First-principles data

* Ga$_4$Al$_2$PSb$_5$ (P3m1): PET-OMAD-S (machine-learned potential) E$_{form}$ -0.1 eV/atom
* SrBi$_2$PbO$_6$ (R3): BEEF-vdW (remark: doubtful: it includes the strain energy of another functional's geometry) E$_{form}$ -1.5 eV/atom
* C$_3$H$_6$N$_{10}$O$_3$ (P1), at 2 GPa: r²SCAN calculated bandgap energy 1.3 eV
* Hg$_4$SSe$_2$Te (Pmm2): Stillinger-Weber (force field) E − E(P$\bar{4}$m2 ordering) -0.416 meV/atom
* monoclinic gadolinium sesquioxide: r²SCAN (remark: doubtful) orientationally averaged effective hole mass (harmonic average) 1.635 m₀
* AgBiSe2 (R3m): optPBE-vdW E$_{form}$ -0.1 eV/atom; vs experiment: AgBiSe2 (P-3m1): formation enthalpy -94.1 kJ/mol (298 K, EMF)
* HfAuZn$_4$ (F$\bar{4}$3m): PET-MAD-S 1.6 (machine-learned potential) elastic stiffness constant C$_{11}$ 104.8 GPa, elastic stiffness constant C$_{12}$ 117.3 GPa, elastic stiffness constant C$_{44}$ 24.67 GPa
* Co7Pd (Imm2): PBEsol E$_{form}$ 0.1 eV/atom
* CdHg$_2$Zn$_2$Te$_5$ (R3m): r²SCAN electron band mass 0.04 m₀
* La$_3$RuSn (Pm$\bar{3}$m): SCAN E$_{form}$ -0.6 eV/atom
* MnPt2Co3 (C2/m), +1.5% uniaxial strain along [010], other dimensions held: r²SCAN calculated bandgap energy 0.0 eV
* Sn$_6$PdSe$_2$ (P$\bar{6}$2m): N12 average volume per atom 24 Å^3/atom
* MgCd$_4$Zn$_2$Te$_7$ (Imm2), uniaxial strain ε = +1% along [100]: PET-MAD-S 1.6 (machine-learned potential) average volume per atom 33 Å^3/atom
* Fe3Sn (P63/mmc), +0.5% biaxial strain in the (10-10) plane: HSEsol mean density of states in a window of roughly ±0.2 eV centred on E$_F$ 0.314 states/eV per atom, spin polarization around the Fermi energy -21.76 %, maximum atom-resolved spin moment 3.016 μ_B; vs experiment: unstrained Fe3Sn (P63/mmc): ordered moment 2.2 μB (for Fe, saturation magnetisation)
* RhPd8 (I4/mmm): r²SCAN mean density of states in a window of roughly ±0.2 eV centred on E$_F$ 2.095 states/eV per atom
* Hf3S5Te (P31m): PET-MAD-S 1.6+D3(BJ) (machine-learned potential) min. optical phonon freq. at Γ (imag. as negative) 62.14 cm-1
* C$_2$H$_4$Sb$_4$ (Cc), at 4.5 GPa: r²SCAN+D3(BJ) (remark: doubtful: two programs disagree under rVV10) min. Sb–1NN distance 1.862 Å
* Ag$_3$Ru$_4$ (R$\bar{3}$m), -2% (0001) biaxial strain: PBEsol average volume per atom 14 Å^3/atom
* CoNi$_4$Cu$_3$ (P2/m), -1% (001) biaxial strain: HISS (remark: doubtful: the run may have ended in a false, metastable or unconverged electronic or spin state) net spin moment 0.7 μB/atom
* La$_2$Pt$_3$ZnSn$_4$ (P$\bar{4}$m2), +3% equibiaxial strain in (001), other strain components zero: r²SCAN calculated bandgap energy 0.0 eV
* HfO$_2$ (hafnium(IV) oxide) (Pbcn), uniaxial strain ε = -0.75% along [001]: PBEsol average volume per atom 12 Å^3/atom; vs experiment: unstrained HfO2 (P21/c): volume 11.53 Å³/atom (diffraction)
* LiNbCoAl (F-43m): SG4 electron band mass 0.28 m₀
* Ni6InO8 (Fm-3m): LDA net spin moment 0.0 μB/atom
* TaRuFeIn (F-43m): PET-OMat-S (machine-learned potential) longitudinal wave speed c$_L$ in a polycrystal 5.255 km/s, polycrystalline transverse sound velocity 2.859 km/s, Debye temperature Θ$_D$ from the average sound velocity 381.6 K